Computed values

With Boltzmann equation in r2SCAN, we obtain for ZnBeO2 (I-42d) a proportion of κL due to wave-like phonon tunnelling at 300 K (Boltzmann equation, r2SCAN) of 1.00 %, a lattice thermal conductivity anisotropy ratio κ_max/κ_min at 300 K (BTE, r2SCAN) of 1.20, a lowest principal lattice thermal conductivity at 300 K from the phonon Boltzmann equation with r2SCAN force constants of 23.44 W/mK, a mean ratio of phonon line width to phonon frequency at 300 K (DFT-BTE, r2SCAN) of 0.90 % and a mean phonon thermal conductivity at 300 K calculated with the r2SCAN functional of 26.6 W/mK.

Calculations on ordered ZnTe0.25S0.75 (Pmn21) with Boltzmann equation in r2SCAN+rVV10 yield a proportion of κL due to wave-like phonon tunnelling at 300 K (Boltzmann equation, r2SCAN) of 0.89 %, a lattice thermal conductivity anisotropy ratio κ_max/κ_min at 300 K (BTE, r2SCAN) of 1.20, a lowest principal lattice thermal conductivity at 300 K from the phonon Boltzmann equation with r2SCAN force constants of 14.62 W/mK, a mean ratio of phonon line width to phonon frequency at 300 K (DFT-BTE, r2SCAN) of 1.55 % and a r2SCAN BTE lattice thermal conductivity at 300 K, averaged over x, y and z of 16.20 W/mK.

With Boltzmann equation in r2SCAN, we obtain for Y3InS6 (R3) a proportion of κL due to wave-like phonon tunnelling at 300 K (Boltzmann equation, r2SCAN) of 8.00 %, a lattice thermal conductivity anisotropy ratio κ_max/κ_min at 300 K (BTE, r2SCAN) of 1.11, a lowest principal lattice thermal conductivity at 300 K from the phonon Boltzmann equation with r2SCAN force constants of 2.87 W/mK, a mean ratio of phonon line width to phonon frequency at 300 K (DFT-BTE, r2SCAN) of 2.60 % and a mean phonon thermal conductivity at 300 K calculated with the r2SCAN functional of 2.98 W/mK.

With Boltzmann equation in r2SCAN, we obtain for cubic barium tin oxide (Pm-3m) a proportion of κL due to wave-like phonon tunnelling at 300 K (Boltzmann equation, r2SCAN) of 3.54 %, a lattice thermal conductivity anisotropy ratio κ_max/κ_min at 300 K (BTE, r2SCAN) of 1.00, a lowest principal lattice thermal conductivity at 300 K from the phonon Boltzmann equation with r2SCAN force constants of 8.47 W/mK, a mean ratio of phonon line width to phonon frequency at 300 K (DFT-BTE, r2SCAN) of 2.27 %, a r2SCAN BTE lattice thermal conductivity at 300 K, averaged over x, y and z of 8.47 W/mK and a r2SCAN orientationally averaged lattice thermal conductivity κ_lat for 20 nm grains at 300 K of 4.41 W/mK. In the lab, BaSnO3 (Pm-3m) shows a thermal conductivity of 13.2 W/(m K) (single crystal, 300 K, 3-omega).

Calculations on scheelite-type yttrium orthovanadate with Boltzmann equation in r2SCAN yield a proportion of κL due to wave-like phonon tunnelling at 300 K (Boltzmann equation, r2SCAN) of 5.34 %, a lattice thermal conductivity anisotropy ratio κ_max/κ_min at 300 K (BTE, r2SCAN) of 1.24, a lowest principal lattice thermal conductivity at 300 K from the phonon Boltzmann equation with r2SCAN force constants of 6.44 W/mK, a mean ratio of phonon line width to phonon frequency at 300 K (DFT-BTE, r2SCAN) of 1.56 %, a r2SCAN BTE lattice thermal conductivity at 300 K, averaged over x, y and z of 7.48 W/mK and a r2SCAN orientationally averaged lattice thermal conductivity κ_lat for 20 nm grains at 300 K of 3.75 W/mK. As measured, YVO4 (I41/amd) has a thermal conductivity of 9.5 W/(m K) (single crystal, along c, undoped, approximate literature average).

Calculations on chalcopyrite copper gallium disulfide with Boltzmann equation in r2SCAN yield a proportion of κL due to wave-like phonon tunnelling at 300 K (Boltzmann equation, r2SCAN) of 1.51 %, a lattice thermal conductivity anisotropy ratio κ_max/κ_min at 300 K (BTE, r2SCAN) of 1.13, a lowest principal lattice thermal conductivity at 300 K from the phonon Boltzmann equation with r2SCAN force constants of 10.67 W/mK, a mean ratio of phonon line width to phonon frequency at 300 K (DFT-BTE, r2SCAN) of 2.78 % and a mean phonon thermal conductivity at 300 K calculated with the r2SCAN functional of 11.14 W/mK. When it is measured, the thermal conductivity is 9.3 W/(m K) (295 K).

With Boltzmann equation in r2SCAN, we obtain for copper aluminum telluride (CuAlTe2) (I-42d) a proportion of κL due to wave-like phonon tunnelling at 300 K (Boltzmann equation, r2SCAN) of 1.00 %, a lattice thermal conductivity anisotropy ratio κ_max/κ_min at 300 K (BTE, r2SCAN) of 1.01, a lowest principal lattice thermal conductivity at 300 K from the phonon Boltzmann equation with r2SCAN force constants of 9.70 W/mK, a mean ratio of phonon line width to phonon frequency at 300 K (DFT-BTE, r2SCAN) of 1.00 % and a mean phonon thermal conductivity at 300 K calculated with the r2SCAN functional of 9.8 W/mK. In the lab, it shows a thermal conductivity of 0.032 W/(cm K), or 3.2 W/(m K) (chalcopyrite).

With Boltzmann equation in r2SCAN, we obtain for lithium niobite (LiNbO2) (P63/mmc) a proportion of κL due to wave-like phonon tunnelling at 300 K (Boltzmann equation, r2SCAN) of 0.75 %, a lattice thermal conductivity anisotropy κ_max/κ_min at 300 K (r2SCAN) of 5.21, a r2SCAN phonon thermal conductivity κph in the direction of poorest heat conduction at 300 K of 5.34 W/mK, a r2SCAN average phonon linewidth-to-frequency ratio at 300 K of 1.5 % and a r2SCAN BTE lattice thermal conductivity at 300 K, averaged over x, y and z of 20.33 W/mK.

With Boltzmann equation in r2SCAN+rVV10, we obtain for RbK2Ag3P2 (R-3m) a proportion of κL due to wave-like phonon tunnelling at 300 K (Boltzmann equation, r2SCAN) of 7.50 %, a lattice thermal conductivity anisotropy ratio κ_max/κ_min at 300 K (BTE, r2SCAN) of 1.01, a lowest principal lattice thermal conductivity at 300 K from the phonon Boltzmann equation with r2SCAN force constants of 1.31 W/mK, a mean ratio of phonon line width to phonon frequency at 300 K (DFT-BTE, r2SCAN) of 2.73 % and a r2SCAN BTE lattice thermal conductivity at 300 K, averaged over x, y and z of 1.31 W/mK.

With Boltzmann equation in r2SCAN, we obtain for Zn2OS (I-42d) a proportion of κL due to wave-like phonon tunnelling at 300 K (Boltzmann equation, r2SCAN) of 0.97 %, a lattice thermal conductivity anisotropy ratio κ_max/κ_min at 300 K (BTE, r2SCAN) of 1.07, a lowest principal lattice thermal conductivity at 300 K from the phonon Boltzmann equation with r2SCAN force constants of 20.56 W/mK, a mean ratio of phonon line width to phonon frequency at 300 K (DFT-BTE, r2SCAN) of 1.40 % and a r2SCAN BTE lattice thermal conductivity at 300 K, averaged over x, y and z of 21.06 W/mK.

Calculations on Na2AuP (Cmcm) with Boltzmann equation in r2SCAN yield a proportion of κL due to wave-like phonon tunnelling at 300 K (Boltzmann equation, r2SCAN) of 13.58 %, a lattice thermal conductivity anisotropy ratio κ_max/κ_min at 300 K (BTE, r2SCAN) of 1.19, a lowest principal lattice thermal conductivity at 300 K from the phonon Boltzmann equation with r2SCAN force constants of 1.18 W/mK, a mean ratio of phonon line width to phonon frequency at 300 K (DFT-BTE, r2SCAN) of 5.67 % and a r2SCAN BTE lattice thermal conductivity at 300 K, averaged over x, y and z of 1.32 W/mK.

Calculations on ordered Sc0.25Al0.75N (Cm) with Boltzmann equation in r2SCAN yield a proportion of κL due to wave-like phonon tunnelling at 300 K (Boltzmann equation, r2SCAN) of 0.00 %, a lattice thermal conductivity anisotropy ratio κ_max/κ_min at 300 K (BTE, r2SCAN) of 1.50, a lowest principal lattice thermal conductivity at 300 K from the phonon Boltzmann equation with r2SCAN force constants of 72.70 W/mK, a mean ratio of phonon line width to phonon frequency at 300 K (DFT-BTE, r2SCAN) of 0.30 % and a mean phonon thermal conductivity at 300 K calculated with the r2SCAN functional of 86.4 W/mK.

Calculations on YTiNbO6 (P21/c) with Boltzmann equation in r2SCAN yield a proportion of κL due to wave-like phonon tunnelling at 300 K (Boltzmann equation, r2SCAN) of 13.29 %, a lattice thermal conductivity anisotropy ratio κ_max/κ_min at 300 K (BTE, r2SCAN) of 1.69, a lowest principal lattice thermal conductivity at 300 K from the phonon Boltzmann equation with r2SCAN force constants of 3.56 W/mK, a mean ratio of phonon line width to phonon frequency at 300 K (DFT-BTE, r2SCAN) of 1.97 % and a mean phonon thermal conductivity at 300 K calculated with the r2SCAN functional of 4.75 W/mK.

With Boltzmann equation in r2SCAN, we obtain for ordered Mg0.5Zn0.5S (P-4m2) a proportion of κL due to wave-like phonon tunnelling at 300 K (Boltzmann equation, r2SCAN) of 1.00 %, a lattice thermal conductivity anisotropy ratio κ_max/κ_min at 300 K (BTE, r2SCAN) of 1.26, a lowest principal lattice thermal conductivity at 300 K from the phonon Boltzmann equation with r2SCAN force constants of 15.10 W/mK, a mean ratio of phonon line width to phonon frequency at 300 K (DFT-BTE, r2SCAN) of 1.00 % and a mean phonon thermal conductivity at 300 K calculated with the r2SCAN functional of 17.7 W/mK.

Calculations on PbSb2O6-type CaSb2O6 (P-31m) with Boltzmann equation in r2SCAN yield a proportion of κL due to wave-like phonon tunnelling at 300 K (Boltzmann equation, r2SCAN) of 1.72 %, a lattice thermal conductivity anisotropy ratio κ_max/κ_min at 300 K (BTE, r2SCAN) of 2.56, a lowest principal lattice thermal conductivity at 300 K from the phonon Boltzmann equation with r2SCAN force constants of 6.28 W/mK, a mean ratio of phonon line width to phonon frequency at 300 K (DFT-BTE, r2SCAN) of 0.85 % and a mean phonon thermal conductivity at 300 K calculated with the r2SCAN functional of 12.8 W/mK.

With Boltzmann equation in r2SCAN+rVV10, we obtain for ordered Mg0.25Zn0.75Se (I-42m) a proportion of κL due to wave-like phonon tunnelling at 300 K (Boltzmann equation, r2SCAN) of 1.02 %, a lattice thermal conductivity anisotropy ratio κ_max/κ_min at 300 K (BTE, r2SCAN) of 1.01, a lowest principal lattice thermal conductivity at 300 K from the phonon Boltzmann equation with r2SCAN force constants of 13.00 W/mK, a mean fractional phonon linewidth ⟨Γ/ω⟩ at T = 300 K from vdW-corrected r²SCAN of 0.9 % and a r2SCAN BTE lattice thermal conductivity at 300 K, averaged over x, y and z of 13.06 W/mK.